Simulation summary

## trigonal NbB2 in P-3m1, oxygen atom occupying a boron lattice site, substituted fraction x = 1/36
HSE06 results
remark: doubtful: it includes the strain energy of another functional's geometry
substitutional energy: 1.3 eV

## trigonal Mn3Si2Te6 in P-31c
GAM results
remark: not the ground state
maximum spin magnetic moment on a single atom: 4.431 μB
experiment: ordered moment = 4.55 μB (for Mn, neutron diffraction)